1. Mg2SSe (I-42d), -1% biaxial strain in the (001) plane: r2SCAN strain energy E_s 0.827 meV per atom, mean in-plane stress (negative in compression) -0.537 GPa
2. intermetallic CuNiCo4 (#216): PBEsol bulk modulus B 199 GPa
3. MoPd4 (I4/m), +3% biaxial strain in the (001) plane, other dimensions held: SevenNet-l3i5 (machine-learned potential) strain energy E_s 28.02 meV per atom, mean in-plane stress (negative in compression) 9.144 GPa
4. HgZn4Se2Te3 (R3m): HSE06 calculated band gap E_g 0.64 eV
5. Ta2Se5 (tantalum selenide) (#15): HSE06 ΔH_f -0.61 eV/atom
6. D019 Fe3Ga, -0.8% uniaxial strain along [0001]: PET-OMat-S (machine-learned potential) strain energy E_s 0.557 meV per atom, σ (uniaxial, tension positive) -1.804 GPa
7. HgO (P3221): LDA (remark: doubtful: it includes the strain energy of another functional's geometry) ΔH_f -0.52 eV/atom; vs measured: formation enthalpy = -89.54 kJ/mol, or -0.464 eV/atom (red hexagonal)
8. AgCuZnGeTe4 (#82), -0.75% biaxial strain in the (001) plane: r2SCAN strain along the (001) plane normal 0.914 %
9. HfFe4Au (F-43m): MACE-MPA-0 (machine-learned potential) ΔH_f -0.18 eV/atom
10. Mg2HfO4 (C2/m), -2.25% biaxial strain in the (100) plane, other dimensions held: PBEsol (remark: without LO-TO splitting) highest optical phonon frequency at Γ 757 cm⁻¹
11. Zr2Ti2AsSb (#107): WC density of states within about 0.2 eV of the Fermi energy 0.602 states/eV per atom
12. intermetallic BaIn2AgZn (#107): optPBE-vdW lowest optical phonon frequency at Γ (imaginary shown as negative) 63.34 cm⁻¹
13. Ta4Zr2C3 (tantalum zirconium carbide) (#157): LDA calculated band gap E_g 0.00 eV
14. Na2Li2CaP2 (sodium lithium calcium phosphide) (#166): PBEsol directionally averaged hole effective mass (harmonic mean) 0.392 m_0, G_VRH 28.75 GPa, Young's modulus E in the Hill approximation 69.01 GPa, C11 89.68 GPa, C12 20.06 GPa
15. LuAlTa2O8 (lutetium aluminum tantalum oxide) (#65): HSE06 crystal density 8.302 g/cm³, average distance from each atom to its closest neighbor 1.962 Å, lattice parameter a 6.503 Å, lattice constant b 6.853 Å, c lattice constant 6.210 Å, mean bond length between the Lu site and its 6 nearest neighbours 2.187 Å
16. Sc3SiC (Pm-3m): r2SCAN bulk modulus B 114 GPa
17. Ca2NiPtN (calcium nickel platinum nitride) (#123): mBEEF cell volume per atom 17.8 Å^3/atom
18. Cs2BaCaZnSe4 (#8): PBEsol static dielectric constant ε_0 12.5
19. AlB2-type HfB2 (P6/mmm): OFR2 cell volume per atom 9.8 Å^3/atom; vs measured: volume = 9.90 Å³/atom (diffraction)
20. Ta4Nb2C3 (tantalum niobium carbide) (#156): PET-OMAD-S (machine-learned potential) lowest optical phonon frequency at Γ (imaginary shown as negative) 41.20 cm⁻¹
21. intermetallic Mg2CoZnCu2 (#12): r2SCAN crystal density 5.926 g/cm³, average distance from each atom to its closest neighbor 2.572 Å, lattice parameter a 8.404 Å, lattice constant b 4.906 Å, c lattice constant 4.871 Å, angle β between the conventional lattice vectors a and c 123.2 °
22. AlIn3P2AsSb (P1), +1% uniaxial strain along [010]: HSE06 calculated E_g (direct) 1.161 eV, strain energy E_s 0.520 meV per atom, σ (uniaxial, tension positive) 0.625 GPa
23. intermetallic VPd2Au (#69): PBEsol crystal density 12.99 g/cm³, average distance from each atom to its closest neighbor 2.745 Å, lattice parameter a 5.490 Å, lattice constant b 5.497 Å, c lattice constant 7.804 Å, mean bond length between the Au site and its 12 nearest neighbours 2.751 Å
24. 1T-VS2 (P-3m1), +1.12% shear strain between [11-20] and [0001]: r2SCAN+D3(BJ) density of states within about 0.2 eV of the Fermi energy 0.329 states/eV per atom, ⟨v_F⟩ 1.523 10⁵ m/s, spin polarization near the Fermi level 67.99 %, largest on-site spin moment 1.089 Bohr magnetons, strain energy E_s 0.132 meV per atom, σ_shear 0.220 GPa